Calculated properties

rVV10 gives C6H18Si2S (C2/c, #15) a volume of 9.9 Å³/atom. Experiment gives it a volume of 10.43 Å³/atom (100 K, diffraction). PET-MAD-S 1.6 (machine-learned potential) predicts that Ta6FeAlGa (P-6, #174) (uniaxial [0001] strain of -0.5%) has a volume of 16.5 Å³/atom.